Formula; Space group; Theory; Calculated bandgap [eV]; experiment
Bi5O7I; Ibca; DD-r²SCANH with spin-orbit coupling; 3.60; band gap 2.59 eV (orthorhombic, powder, UV-Vis diffuse reflectance)
KGeTaO5; Pna2_1; HSE; 5.68; -
TaB; Cmcm; GGA-PBEsol; 0.00; band gap 0 eV (a metal, no gap)
Sc3B5Sb; P-3m1; r²SCAN; 0.00; -
Cd2Zn2PSeSBr; P2_1; DD-r²SCANH with spin-orbit coupling; 2.67; -
Cu2NiAlS4; P-42m; HSE; 0.00; -
Li3CuGaAl3Ge8N16; P1; HSE; 2.87; -
La2Th2UO10; R-3m; HSE; 2.84; -